{"formula": "MgPtNiIn", "sg": "No. 216", "case": "external pressure of 8 GPa", "xc": "r²SCAN", "volume per atom [Å³ per atom]": 14.8}
{"formula": "Ge2N2O", "sg": "No. 36", "case": "-1.5% axial strain in the [100] direction", "expt.": "unstrained Ge2N2O (Cmc21): volume = 13.68 Å³/atom (diffraction)", "xc": "r²SCAN", "volume per atom [Å³ per atom]": 13.7}
{"formula": "CsGeBiI6", "sg": "P312", "xc": "r²SCAN", "volume per atom [Å³ per atom]": 51.5}
{"formula": "ordered PbS0.125Se0.875", "sg": "No. 187", "xc": "PET-OMat-S (machine-learned potential)", "volume per atom [Å³ per atom]": 36.4}